DFT results

PBEsol run on ordered PbSe₀.₅Te₀.₅ (Pmn2₁) (remark: doubtful: it includes the strain energy of another functional's geometry) finished: enthalpy of formation = -0.42 eV/atom
rVV10 run on CS2 (P42/mnm) finished: mean atomic volume = 25.5 Å³/atom
PBEsol+D3(BJ)-ATM run on LaBi₂O₄Cl (P4/mmm), -0.5% biaxial strain in the (001) plane finished: average electron effective mass = 0.25 m_e
PBEsol run on chromium diboride (CrB₂) (Cmmm), spins parallel finished: calculated band-gap energy = 0.00 eV; vs observed: CrB2 (P6/mmm): band gap 0 eV (a metal, no gap)